DFT results

When FeGe (cubic B20, P213) is measured, the highest zone-centre phonon is 290 cm⁻¹ (single crystal, far-infrared reflectivity). According to HISS, hexagonal FeGe (space group P6/mmm) (remark: without LO-TO splitting) has a top optical phonon of 308 cm-1.
At the r²SCAN+D3(BJ)-ATM level, orthorhombic CsRbLi<sub>2</sub>Zn<sub>2</sub>O<sub>4</sub> (space group C222) (-1% strain applied along the [001] axis) (remark: without LO-TO splitting) shows a top optical phonon of 570 cm-1.
At the LDA level, rock-salt CaO (space group Fm-3m) (-1% biaxial strain in the (110) plane) shows an energy relative to the unstrained cell of 2.218 meV/atom and a mean in-plane stress, positive in tension of -2.743 GPa.
According to r²SCAN+rVV10, trigonal TlSnGaF<sub>6</sub> (space group P3) has a hole mass (harmonic mean over directions) of 2.150 m_e.